DFT results

r²SCAN+SOC run on La2YSc in R3m, (11-20) surface, 7.0 Å film finished: computed band-gap energy = 0.00 eV
HSE06 run on triclinic CuTa2O6 in P-1 (remark: not the ground state; doubtful) finished: computed widest DOS gap near the Fermi level EF = 3.495 eV; vs lab value: CuTa2O6 (phase not stated): band gap 2.4 eV
HSE06 run on Rb2K2BeAs2, film with its surfaces parallel to the (11-20) planes, roughly 8 angstroms thick, using the ordered phase's crystallographic axes, outermost beryllium atoms replaced by iron finished: computed band-gap energy = 0.73 eV
r²SCAN+D3(BJ) run on monoclinic Hf2ZrSe4Te2 in Cm, 2D form, 2L finished: CBM depth below vacuum = 4.93 eV
r²SCAN+rVV10 run on monoclinic Mo2SeS3 in Pm, 2D form, 3L (remark: doubtful) finished: CBM depth below vacuum = 4.97 eV
HSE06 run on orthorhombic Ag2Se(010) slab in Pnma, 7.2 Å thin film finished: VBM depth below vacuum = 5.27 eV
r2SCAN run on triclinic Ga7N3Sb3As in P1 finished: volume = 19.0 A^3/atom
LDA run on rhombohedral YCo2Zn in R3m (remark: doubtful: it includes the strain energy of another functional's geometry) finished: E_f = -0.17 eV atom⁻¹
HSE06 run on cubic IrPt7 in Fm-3m, neutral Va_Pt (next to 2 Ir and 10 Pt), Ir-rich environment, 32 atoms per supercell (remark: doubtful: it includes the strain energy of another functional's geometry) finished: energy of formation = 0.92 eV
sX-LDA run on Ga2Al3AsSb4 in Cm, (010) surface, 8.6 Å film finished: VBM depth below vacuum = 5.34 eV
PET-OMat-S (machine-learned potential) run on hexagonal Co6SiGe2 in P-62m, Al_Ge, 1 of 6 replaced finished: energy of substitution = -0.36 eV
PBEsol run on monoclinic Ti2NiPd3Si2Ge2 in C2 finished: volume = 14.9 A^3/atom
PBEsol+DMFT run on Mg2Ga2AlVS6Se2 in Cm finished: highest long-lived on-site d-electron moment in the paramagnetic (PM) phase = 2.027 μ_B, maximum equal-time d-shell moment = 2.329 μ_B
rev-vdW-DF2 run on PbSn3S4 in Pm finished: volume = 24.7 A^3/atom
rVV10 run on monoclinic Mo2Se3Te in Pm, 2D form, 2L finished: DOS within ~0.2 eV of EF = 0.227 states/eV per atom
HSE06 run on tetragonal IrCo4 in I4/mmm finished: net magnetic moment μ = 1.71 μB per atom
PBEsol run on trigonal Ba3ScSn2O9 in P-3m1, C_O (next to 2 Sn), 1 of 18 replaced finished: DOS within ~0.4 eV of EF = 0.295 states/eV per atom
LAK run on tetragonal YOCl(100) slab in P4/nmm, 9.7 Å thin film (remark: doubtful: it includes the strain energy of another functional's geometry) finished: surface energy σ = 0.90 J m-2
r²SCAN-L run on hexagonal Ag5Al in P-62m finished: DOS within ~0.2 eV of EF = 0.269 states/eV per atom
WC run on tetragonal ZrTi2Pt9 in P4/mmm (remark: doubtful: the average over energy may be far from the value at the Fermi level itself, and can even change the other way) finished: DOS within ~0.4 eV of EF = 0.576 states/eV per atom
PBEsol run on orthorhombic Ga4AlN5 in Imm2, B_Ga (site 2 of 2), 5% B doping (remark: doubtful: the cell isn't fully relaxed) finished: computed widest DOS gap near the Fermi level EF = 2.214 eV, computed E_gap (HOMO-LUMO) = 2.214 eV; vs lab value: Al0.2Ga0.8N (alloy, wurtzite, P63mc): band gap 3.88 eV (film, 295 K, optical transmission)
SCAN+rVV10 run on tetragonal Cs2ZrBr5I in I4mm, Ba_Cs, 1 of 8 replaced finished: M_tot per cell = 1 μ_B, max. atomic spin moment ms = 0.311 μ_B
r2SCAN run on tetragonal HfCuSiAs(100) slab in P4/nmm, 7.2 Å thin film finished: WF = 4.65 eV
HSE06 run on tetragonal YRh2Sn in P4/mmm finished: DOS within ~0.4 eV of EF = 0.472 states/eV per atom
r²SCAN+SOC run on orthorhombic Si2CGe in Pmc21, neutral Va_Si (site 3 of 4), 32-atom host supercell, chemical potentials taken from the elemental phases (remark: doubtful: it includes the strain energy of another functional's geometry) finished: energy of formation = 1.17 eV
N12 run on orthorhombic Ti5NbCo6(010) slab in Immm, 9.7 Å thin film (remark: doubtful: it includes the strain energy of another functional's geometry) finished: surface energy σ = 2.81 J m-2
r²SCAN-L run on Ni5Cu3In4 in P2/m, neutral Cu vacancy (next to 4 In and 8 Ni), 24-atom cell, from the pure elements (remark: doubtful: it includes the strain energy of another functional's geometry) finished: energy of formation = 0.96 eV
PBEsol run on Ca2Pd6Sb3 in P-62m, (10-10) surface, 13.2 Å film finished: DOS within ~0.2 eV of EF = 0.471 states/eV per atom
HSE06 run on AuCu3-type YbSn3(111) slab, 10.7 Å thin film finished: DOS within ~0.2 eV of EF = 0.331 states/eV per atom
PBEsol run on trigonal Ca2MgIn6(10-10) slab in P-3m1, 11.1 Å thin film finished: WF = 3.54 eV
PBEsol run on Y2Au2Pb, film with its surfaces parallel to the (100) planes, ca. 8 Å thick, outermost gold exchanged for cadmium finished: DOS within ~0.2 eV of EF = 0.635 states/eV per atom
LDA run on monoclinic Sb2OSSe in C2/m finished: me* = 0.26 mₑ